| Crystal | Space group | System | Method | Remark | Result | measured |
|---|---|---|---|---|---|---|
| tetragonal YOCl | P4/nmm, tetragonal | - | PBE | - | V/N 17.2 A^3/atom | volume = 16.75 Å³/atom (diffraction) |
| ordered Mg$_{0.5}$Hg$_{0.5}$S | P$\bar{4}$m2, tetragonal | constrained to the CdHgS$_2$ lattice | PBE | - | elastic stiffness constant C$_{33}$ 53.02 GPa; elastic stiffness constant C$_{44}$ 25.72 GPa | - |
| ScSbSeTe2 | - | sheet | HSE06 | doubtful | VBM depth below vacuum 4.57 eV | - |
| LiCu$_3$In$_2$ | P6$_3$/mmc, hexagonal | - | PBEsol | doubtful: it includes the strain energy of another functional's geometry | configurational energy (P$\bar{3}$m1 ordering taken as zero) -5.754 meV/atom | - |
| AuCuSn$_2$ | Pnnm, orthorhombic | (100) plane strained biaxially by -1.5% | PET-OMat-S (machine-learned potential) | - | V/N 21.4 A^3/atom | - |
| zinc-blende CdSe | - | (111) plane strained biaxially by -0.75% | Stillinger-Weber (force field) | without LO-TO splitting | highest-frequency Γ mode without LO–TO splitting 262 cm-1 | unstrained CdSe (zincblende, F-43m): zone-centre TO phonon = 169 cm⁻¹ (300 K) |
| Sc$_3$V$_3$Tl$_2$C$_2$ | P$\bar{4}$m2, tetragonal | - | PET-OMat-S (machine-learned potential) | - | ΔE$_f$ -0.27 eV per atom | - |
| TaNbO$_5$ | Cmcm, orthorhombic | - | PBE | - | electron band mass 0.41 m0 | - |